Simulation summary

When PbCl2 (Pnma) is measured, the volume is 25.91 Å³/atom (diffraction). lead(II) chloride (P-62m) was studied in r2SCAN+rVV10, where its atomic volume equals 25.0 Å3/atom.